Simulation summary

When Ag14 Cu1 Pd1 (space group Amm2, no. 38) is calculated with DFT (r2SCAN), the calculated bandgap energy is 0.0 eV.
When C1 Ni2 Si2 Y2 (space group C2/m, no. 12) is calculated with hybrid DFT (HSE06), the calculated bandgap energy is 0.0 eV.
When Ba2 Cl1 P1 (space group R3̄m, no. 166) is calculated with hybrid DFT (HSE06), the calculated bandgap energy is 1.8 eV.
We ran hybrid DFT (HSE06) on Cr8 Cu1 Mn3 Se16 (space group R3m, no. 160) and found that its calculated bandgap energy is 0.0 eV.
When Sc3 Se8 Ti1 Tl3 (space group R3̄m, no. 166) is calculated with r2SCAN+rVV10, the calculated bandgap energy is 0.1 eV.
We ran hybrid DFT (HSE06) on GeTaS2 (space group P63/mmc) and found that its calculated bandgap energy is 0.0 eV.
When As2 Br3 Ca6 P1 (space group C2/m, no. 12) is calculated with hybrid DFT (HSE06), the calculated bandgap energy is 2.2 eV.
When Rb3Cd2MnBr9 (space group P-3m1) is calculated with hybrid DFT (HSE06), the calculated bandgap energy is 2.1 eV.
When Cr1 O6 Sr2 V1 (space group Fm3̄m, no. 225) is calculated with hybrid DFT (HSE06), the calculated bandgap energy is 1.9 eV.
We ran hybrid DFT (HSE06) on La1 Pd1 Rh1 Sb2 (space group P4/nmm, no. 129) and found that its calculated bandgap energy is 0.0 eV.
We ran DFT (r2SCAN) on Hf3Mn2Zn (space group P4/mmm) and found that its calculated bandgap energy is 0.0 eV.
When BiTeCl (polar hexagonal layered, P63mc) is measured, the band gap is 0.7 eV (optical spectroscopy). We ran r2SCAN+rVV10 on BiTeCl (bismuth telluride chloride) (space group P3m1, no. 156) and found that its calculated bandgap energy is 1.6 eV.